Computed values

* intermetallic Nb₃Mo₃NiAl (Pmm2, no. 25): PET-OMat-S (machine-learned potential) Hill shear modulus 76.30 GPa, Young's modulus (Voigt–Reuss–Hill average) 201.2 GPa, ν_VRH 0.318, longitudinal sound speed in the polycrystalline material 5.822 km s⁻¹, polycrystalline shear wave velocity 3.006 km s⁻¹, ΘD (elastic) 397.4 K
* 4H-SiC (P63mc), started as P63mc: PBEsol E_f -0.3 eV per atom [measured: formation enthalpy -66.6 kJ/mol, or -0.345 eV/atom (4H)]
* nickel zinc titanium oxide NiZnTi₂O₆ (R3, no. 146): PBEsol calculated energy gap 1.2 eV
* Cu3Zn2Al5 (Cm), +2.4% uniaxial strain along [001], other dimensions held: PBEsol DOS within ~0.2 eV of EF 0.289 states/eV per atom, ΔE vs. the undeformed cell 3.431 meV/atom, stress along the uniaxial loading direction (positive for tension) 3.021 GPa
* lonsdaleite (carbon), (0001) plane strained biaxially by +1.6%, remaining dimensions unchanged: revPBE+D3(BJ) effective mass of electrons 0.36 m_e [measured: unstrained C (diamond, Fd-3m): electron mass 0.386 m_e (single crystal, conductivity, time-resolved cyclotron resonance)]
* WMoSe2Te2 (P3m1): rev-vdW-DF2 cell volume per atom 23 Å³/atom
* barium triselenide (P4̄2₁m, no. 113), (001) biaxial strain, ε = +2.25%: r2SCAN calculated energy gap 1.3 eV [measured: unstrained BaSe3 (P-421m): band gap 1.6 eV (powder, optical absorption edge)]
* strontium thallium manganese oxide SrTlMnO₃ (Cmce, no. 64): PBE+U net magnetic moment μ 0.7 μB/atom
* ordered Mg₀.₅Zn₀.₅O (Ima2, no. 46): vdW-DF-C09 directional harmonic mean hole mass ⟨1/mh*⟩⁻¹ 0.776 m_e
* ordered Sc₀.₅Al₀.₅N (P4/mmm, no. 123): PBEsol lattice constant a 3.035 angstrom, c-axis length 4.311 angstrom, mass per unit volume 4.180 g/cm³, average nearest-neighbor distance ⟨dNN⟩ 2.146 angstrom, minimum distance from Al to its nearest neighbors 2.146 angstrom, longest Al–neighbour distance in the first coordination sphere 2.155 angstrom
* GeSi2O6 (C222), +1.6% uniaxial strain along [100]: MACE-MPA-0 (machine-learned potential) cell volume per atom 15 Å³/atom
* CsSr2AsCl2 (P-6m2): r2SCAN calculated energy gap 0.8 eV
* lithium copper indium sulfide LiCuInS₃ (Imm2, no. 44): PBE cell volume per atom 19 Å³/atom
* ordered KI₀.₅Br₀.₅ (P4/mmm, no. 123): r2SCAN minimum optical phonon frequency ω_min at the Γ point (imaginary modes negative) 28.02 cm^-1
* magnesium oxide (P4₂/mnm, no. 136): GLLB-SC calculated lowest direct bandgap 7.083 eV [measured: MgO (rock-salt, Fm-3m): band gap 8.0 eV (approximate value)]
* lithium copper cobalt oxide Li₄CuCoO₄ (P2/m, no. 10): r2SCAN+rVV10 (remark: doubtful: it includes the strain energy of another functional's geometry) E_f -1.6 eV per atom